| Compound | Space group | System | Method | Remark | Result | observed |
|---|---|---|---|---|---|---|
| tetragonal Li4Hg3Pb | P4/mmm | pair: Hg Pb | PET-MAD, in a cluster expansion on structures that the potential relaxed and DFT didn't | not scaled to DFT | antisite concentration at 1000 K from a DFT-scaled cluster expansion of a machine-learned potential 75 %; energy of ordering from an MLFF-trained cluster expansion scaled to density functional theory -1 meV per atom | - |
| 24R-SiC | R3m | - | DFT (r2SCAN) | - | lattice contribution to the thermal conductivity along a at 300 K (Boltzmann transport, r2SCAN functional) 412.28 W/(m K); lattice thermal cond. κ_latt ∥ b (T = 300 K, r2SCAN, Boltzmann eq.) 412.28 W/(m K); lattice contribution to the c-axis thermal conductivity at 300 K from Boltzmann transport theory at the r2SCAN level 307.12 W/(m K); phonon mean free path at 50% cumulative lattice thermal conductivity at 300 K (BTE, r2SCAN) 621.0 nm; average lattice thermal conductivity κ_L at 300 K without isotope scattering (Boltzmann transport equation, r2SCAN) 424.15 W/(m K); 4ph scattering rate Γ_4ph normalised by the total rate for heat-carrying modes at 300 K (BTE with r2SCAN force constants) 1.0 % | SiC (6H, P63mc): thermal conductivity = 273 W/(m K) (single crystal, along c, 300 K, semi-insulating); SiC (hexagonal α, P63mc): thermal conductivity = 490 W/(m K) (single crystal, in the basal plane, 298 K) |
| SiSe | Cmc21 | - | r2SCAN+D4 | - | highest principal lattice thermal conductivity (LTC) at 300 K from an r2SCAN phonon BTE calculation 15.20 W/(m K); increase in lattice thermal conductivity on isotopic purification at 300 K (dispersion-corrected r2SCAN) 3.5 % | - |
| Sr3(BO3)P | P63/mmc | - | Boltzmann equation in r2SCAN+rVV10 | - | relative coherence contribution to the lattice thermal conductivity at 300 K (dispersion-corrected r2SCAN) 5.21 %; lattice thermal conductivity anisotropy ratio κ_max/κ_min at 300 K (BTE, r2SCAN) 1.09; smallest principal value of the lattice thermal conductivity tensor at 300 K from the Boltzmann transport equation with r²SCAN 3.18 W/(m K); r2SCAN+vdW average phonon linewidth-to-frequency ratio at 300 K 2.0 %; Tr(κ_L)/3 at 300 K from DFT (r2SCAN) and the Boltzmann transport equation 3.38 W/(m K) | - |
| trigonal RbInMo2O8 | P-3m1 | - | DD-r2SCANH with spin-orbit coupling | - | excess of the smallest direct bandgap over the fundamental bandgap at the DD-r2SCANH level 0.00 eV | - |
| InSb2Te4 | R-3m | - | DFT (r2SCAN) | - | √⟨v_F²⟩ 5.46 10⁵ m/s; plasma frequency ω_p along a 3.39 eV; Drude plasma frequency for E ∥ b 3.39 eV; ω_p,c 3.91 eV; average plasma frequency parallel to the layers calculated with r2SCAN 3.39 eV | - |
| SnGeO3 | R-3 | - | perturbation theory (r2SCAN) | - | ε_inf specified in the AMSET settings 4.4 | - |
| PbCu2O2 | C2/c | - | hybrid DFT (HSE06) | - | calculated band gap 1.5 eV | band gap = 1.7 eV (powder, optical measurement) |
| MgZn4O5 | Cmc21 | - | r2SCAN, for one domain at 0 K | - | unsigned longitudinal piezoelectric modulus d in the c direction 12.8 pC/N | - |
| calcite-type ScBO3 | R-3c | - | r2SCANh | - | cell volume per atom 10 Å³/atom | volume = 9.93 Å³/atom (diffraction) |
| hexagonal Ba3Ag2Au3 | P-62m | - | r2SCAN+rVV10 | - | shear modulus G 17 GPa; Young's modulus of elasticity 44 GPa | - |
| LuBiO3 | R3c | - | hybrid DFT (HSE06) | - | calculated min. direct gap 4.38 eV | - |
| triclinic CdIn3AsTe4 | P1 | - | hybrid DFT (HSE06) | - | calculated band gap 1.4 eV | - |
| Nb2CuAl3 | P4332 | - | DFT (r2SCAN) | - | width of the spectral range with hyperbolic behavior 0.00 eV; CIELAB chroma C*_ab 4; L* value 76; colour coordinate a* 3; CIELAB yellow-blue coordinate b* -2; lowest principal plasma energy 1.94 eV | - |
| trigonal Pt7Au2 | P-3m1 | NSP calculation | r2SCAN+rVV10 | - | E_f 0.0 eV/atom | - |
| tetragonal Ta5Ge3 | I4/mcm | - | DFT (r2SCAN) | - | ρ(300 K) 32 μΩ cm | resistivity = 159.9 μΩ cm (α, 298 K) |